Calculated properties

Crystal	Space group	Case	Functional	Remark	Result	lab value
ScGaO3	R-3	-	PBEsol	doubtful: it includes the strain energy of another functional's geometry	enthalpy of formation -2.7 eV atom⁻¹	-
zinc-blende NbN	F-43m	-	LDA	-	DOS within ~0.2 eV of E_F 0.657 states/eV per atom; average band velocity magnitude at E_F 3.960 10⁵ m/s	-
CdZnO2	P3m1	+1.5% biaxial strain in the (0001) plane	PET-OMat-S+D3(BJ) (machine-learned potential)	-	volume 14 Å^3/atom	-
InAlO3	R3c	+0.5% biaxial strain in the (11-20) plane	BLYP+D3	-	hole effective mass (harmonic mean over directions) 2.770 m0	-
Ag2Au3Cl4Br	R3m	-	PBE	-	computed band gap E_g 0.0 eV	-
berlinite aluminum orthophosphate	P3221	+4.5% shear strain between [0001] and [11-20]	PBE	-	mean nearest-neighbour distance 1.572 Å; smallest first-neighbour distance of phosphorus 1.533 Å; distance from P to its farthest first-shell neighbor 1.544 Å	-
Fe3Co5	Amm2	-	PBEsol	-	lattice parameter a 4.095 Å; unit cell dimension b 4.907 Å; unit-cell edge length c 8.522 Å; calculated density 8.962 g/cm³; mean nearest-neighbour distance 2.435 Å; smallest first-neighbour distance of iron 2.422 Å	-
KGdSeTe	R3m	+2.25% biaxial strain in the (0001) plane, other dimensions held	PBE	-	magnetic moment per atom 1.8 μB/atom	-
KLiH2O2	Pm	-	PBE+D3	-	computed minimum direct band gap 3.022 eV	-
wurtzite zinc monoxide	-	-	PBE	-	volume 12 Å^3/atom	volume = 11.80 Å³/atom (diffraction)
Ca2HfSnO6	C2/m	-	LDA	doubtful	hole effective mass (harmonic mean over directions) 1.645 m0	-
IrMoNi2Si4	Pm	-	PBEsol	-	enthalpy of formation -0.5 eV atom⁻¹	-